Simulation summary

Calculations on In₄BNP₄ in R3m with HISS yield a mean atomic volume of 20.2 Å^3/atom.

With hybrid DFT (HSE06), we obtain for Na₃Mg₂BiO₆ in C2/m a calculated Eg (direct) of 3.915 eV.

With MACE-MPA-0 (machine-learned potential), we obtain for NbPt₆Sn in P4/mmm a compression modulus of 211 GPa.

Calculations on NaAlSbH in P6₃mc with DFT (r2SCAN) yield a mean atomic volume of 22.3 Å^3/atom.

Calculations on HfRuCoAl in F4̄3m with DFT (LDA) yield a formation energy from the elements of -0.72 eV per atom.

With hybrid DFT (HSE06), we obtain for ordered Mg₀.₇₅Zn₀.₂₅Te in P4̄3m a calculated Eg of 2.77 eV.

Calculations on Al3P2As in P3m1 (+1.5% uniaxial strain along [1-100]) with DFT (r2SCAN) yield an average Poisson strain of -0.361 %.

With rMS-RPBEl, we obtain for KPbSeI in R3m a formation energy from the elements of -0.92 eV per atom.

With DFT (r2SCAN), we obtain for Ga3AlAs3Sb in R3m (remark: without LO-TO splitting) a highest optical phonon frequency at Γ of 341 cm^-1.

With DFT (PBEsol), we obtain for K₃P in P6₃/mmc (remark: doubtful) an α⊥c(300 K) of 36.89 10⁻⁶/K.

With rMS-RPBEl, we obtain for RbAg₃Te₂ in P3̄m1 a mean atomic volume of 41.0 Å^3/atom. Experimentally, RbAg3Te2 (C2/m) has a volume of 28.47 Å³/atom (diffraction).

Calculations on Zr₂VFe₃ in R3̄m (at 12 GPa) with MACE-MPA-0 (machine-learned potential) yield a mean atomic volume of 14.1 Å^3/atom.

With DFT (PBEsol), we obtain for In₃AlSb₂As₂ in R3m (-2.4% biaxial strain in the (0001) plane) a density of states N(E) averaged over approximately EF ± 0.2 eV of 0.047 states/eV per atom, an E_strained − E_unstrained of 11.34 meV atom⁻¹ and an average of the two in-plane principal stresses (tension taken as positive) of -2.608 GPa.

With DFT (LDA), we obtain for WSSe in P6̄m2 a calculated Eg of 0.85 eV. Experimentally, WSSe (P3m1) has an optical gap of 1.9 eV (film, 1 layer, 0 K, photoluminescence).

Calculations on post-aragonite SrCO₃ with SevenNet-0 (machine-learned potential) yield a lowest optical-branch frequency at the BZ center (negative for an imaginary mode) of -51.40 cm^-1.

With AM05, we obtain for Cd4SnTe5 in R3m a mean atomic volume of 36.8 Å^3/atom.

With DFT (r2SCAN), we obtain for SnGe3C2 in Cm a formation energy from the elements of 0.59 eV per atom.

Calculations on Ti4NiAu in P4/mmm with DFT (PBEsol) yield a mean atomic volume of 15.3 Å^3/atom.

With r2SCAN+D3(BJ), we obtain for InY₄Zn₂Al in R3̄m a mean atomic volume of 23.5 Å^3/atom.

Calculations on Ba3AlO4F in I4/mcm with optB88-vdW (remark: doubtful: it includes the strain energy of another functional's geometry) yield a formation energy from the elements of -3.36 eV per atom.

With HISS+SOC, we obtain for LaW₂Al₄ in I4/mmm a density of states N(E) averaged over approximately EF ± 0.2 eV of 0.416 states/eV per atom.

With optB88-vdW, we obtain for TiRuNiAl in F4̄3m a lowest optical-branch frequency at the BZ center (negative for an imaginary mode) of 186.8 cm^-1.

Calculations on Ti₄MoCo₃ in P4/mmm with hybrid DFT (HSE06) yield a mean atomic volume of 13.5 Å^3/atom.

Calculations on ZnMoN₂ in P6₃/mmc with optB88-vdW yield a calculated Eg of 0.31 eV.

With rVV10, we obtain for Pd₂PtTeS₄Se in P1 a density of states N(E) averaged over approximately EF ± 0.4 eV of 0.386 states/eV per atom, a polycrystalline shear modulus in the Voigt-Reuss-Hill approximation of 28.70 GPa, a VRH Young's modulus of 73.84 GPa, an ω_max(Γ) of the simulation cell of 289.4 cm^-1, a ΔE_mix vs. R3 Pt₃TeS₄Se and R3 Pd₃TeS₄Se of 2.758 meV atom⁻¹ and a Poisson's ratio (Voigt–Reuss–Hill average) of 0.286.

With r2SCAN+rVV10, we obtain for CdHg₂Be₂O₅ in R3m (remark: doubtful: it includes the strain energy of another functional's geometry) a formation energy from the elements of -1.27 eV per atom.

With HSE06+D3(BJ), we obtain for Hg₃GeS₄ in P1 a calculated Eg of 2.45 eV.

With DFT (LDA), we obtain for Li₂ZnSnS₂Se₂ in C2 a conduction-band effective mass of 0.19 mₑ.

With HISS+SOC, we obtain for BaSrFe₄P₂As₂ in Amm2 a calculated Eg of 0.00 eV.

With PET-OMAD-S (machine-learned potential), we obtain for Tl4SbBi3 in P-43m a polycrystalline shear modulus in the Voigt-Reuss-Hill approximation of 10.08 GPa, a VRH Young's modulus of 27.33 GPa, a stiffness matrix element C11 of 39.53 GPa, a stiffness matrix element C12 of 27.77 GPa, a stiffness matrix element C44 of 14.46 GPa and a Poisson's ratio (Voigt–Reuss–Hill average) of 0.356.

Calculations on Rb₂NbF₄ in I4/mmm (on the lattice of Cs2NbF4) with WC yield a density of states N(E) averaged over approximately EF ± 0.2 eV of 0.850 states/eV per atom.

Calculations on S in Cmme (at 2 GPa) with AK13 yield a calculated Eg (direct) of 1.454 eV.